| crystal | space group | system | functional | result | lab value |
|---|---|---|---|---|---|
| Y-Pd-Au-Zn compound Y4PdAu2Zn | R-3m | - | HISS+SOC | density of states N(E) averaged over approximately E_F ± 0.2 eV 0.421 states/eV per atom | - |
| PuO2 | I41/amd | - | HSE | magnetic moment 1.33 μ_B/atom | - |
| Rh-Ni-Mn compound Rh4NiMn5 | P3m1 | - | GGA-PBEsol | density of states N(E) averaged over approximately E_F ± 0.2 eV 1.093 states/eV per atom; spin polarisation in the vicinity of the Fermi level -5.93 %; maximum local spin moment 0.317 Bohr magnetons | - |
| C2HgN2Se2 | P2_1/c | - | HSE06+D3(BJ) | electron effective mass m* 1.00 m_e | - |
| Ni-Au compound NiAu8 | I4/mmm | - | EAM (force field) | B_0 168 GPa | - |
| Co-Cu-Sn compound CoCuSn3 | P6_3mc | - | GGA-PBEsol | mean atomic volume 19.0 Å³ per atom | - |
| Mn-Co-In compound MnCoIn | I4mm | - | r²SCAN | magnetic moment 1.72 μ_B/atom | - |
| nickel palladium boride NiPd7B4 | Cm | - | r²SCAN | unit-cell parameter a 9.353 Å; cell parameter along the b axis 6.251 Å; cell length c 6.830 Å; crystallographic density D_x 9.473 g/cm³; ⟨d_NN⟩ 2.065 Å; β (conventional cell) 132.0 deg | - |
| lanthanum sulfide La3S4 | R-3m | - | optPBE-vdW | mean atomic volume 29.0 Å³ per atom | La3S4 (I-43d): volume = 23.76 Å³/atom (diffraction) |
| MnFeGe2 | P4/mmm | on the lattice of MnFeSi2 | WC | density of states N(E) averaged over approximately E_F ± 0.2 eV 0.857 states/eV per atom; average Fermi velocity 3.001 10⁵ m/s; maximum local spin moment 0.001 Bohr magnetons | - |
| Sc-Pd-Sn compound Sc3Pd2Sn4 | P-6 | - | rMS-RPBEl | mean atomic volume 21.4 Å³ per atom | - |
| chromium bismuth telluride CrBi4Te7 | C2/m | -0.8% biaxial strain in the (010) plane | PBEsol+DMFT | largest screened d-shell local moment in the paramagnetic phase 4.001 Bohr magnetons; largest instantaneous d-shell magnetic moment 4.124 Bohr magnetons | - |